Calculated properties

With r²SCAN+SOC, we obtain for MgTiAuLi [F-43m] a calculated band gap of 0.61 eV.
Calculations on MnBeGeSiAs4 [I-4] with HSE06 hybrid DFT yield a net magnetization of 0.62 Bohr magnetons per atom.
With DFT (PBEsol), we obtain for B1 magnesium selenide an isotropic average of the lattice thermal conductivity tensor at 300 K of 11.94 W/m·K and an isotropic average of the lattice thermal conductivity tensor at 300 K in the absence of isotopic disorder of 12.29 W/m·K.
When HfSi2 (Cmcm) is measured, the volume is 16.23 Å³/atom (diffraction). Calculations on ZrSi2-type hafnium disilicide with SG4 yield a volume of 15.8 Å³/atom.
With AM05, we obtain for Ti6GaAs2 [P-62m] a near-Fermi-level density of states (DOS, window half-width ≈ 0.2 eV) of 0.423 states/eV per atom.
Calculations on BaWSe4 [I4_1/amd] (-2% equibiaxial strain in (001)) with DFT (PBEsol) (remark: without LO-TO splitting) yield a highest-frequency Γ mode without LO–TO splitting of 322 cm^-1.
Calculations on barium aluminum tantalate [Fm-3m] with r2SCAN meta-GGA yield a calculated band gap of 4.14 eV.
Calculations on AcScWO6 [P312] with r²SCAN+D3(BJ) yield a volume of 14.4 Å³/atom.
Calculations on TaRu3 [P6_3/mmc] with vdW-DF3-opt1 yield a near-Fermi-level density of states (DOS, window half-width ≈ 0.2 eV) of 1.255 states/eV per atom.
Calculations on VRh [Pm-3m] (in the unit cell of VCo) with HSE06 hybrid DFT yield a near-Fermi-level density of states (DOS, window half-width ≈ 0.2 eV) of 0.662 states/eV per atom, a spin polarization near the Fermi level of 72.85 % and a largest local magnetic moment (spin contribution) of 1.639 μ_B.
Calculations on Ca3Cd2Al [P4/mmm] with SCAN yield a near-Fermi-level density of states (DOS, window half-width ≈ 0.2 eV) of 0.499 states/eV per atom.
Calculations on HfZrPtTe4S2 [Cm] with BLYP (remark: doubtful: it includes the strain energy of another functional's geometry) yield a heat of formation of -0.70 eV atom⁻¹.
With DFT (PBEsol), we obtain for Hf2S [P63/mmc] a volume of 18.9 Å³/atom.
With DFT (PBEsol), we obtain for Zr2NbSi2 [P4/mbm] a near-Fermi-level density of states (DOS, window half-width ≈ 0.2 eV) of 0.414 states/eV per atom, a G_VRH of 111.2 GPa, a polycrystalline Young's modulus (Hill) of 271.7 GPa, a C11 of 321.9 GPa, a C12 of 88.79 GPa and a C13 of 102.4 GPa.
Calculations on alpha-SrSiO3 [C2/c] (+2.4% biaxial strain in the (001) plane) with HSE06 hybrid DFT yield a calculated lowest direct band-gap energy E_dir of 6.370 eV.
Calculations on Pb4S2SeTe [I-42m] with M06-SX yield a calculated lowest direct band-gap energy E_dir of 0.972 eV and a hole conductivity effective mass (directional harmonic mean) of 0.512 mₑ.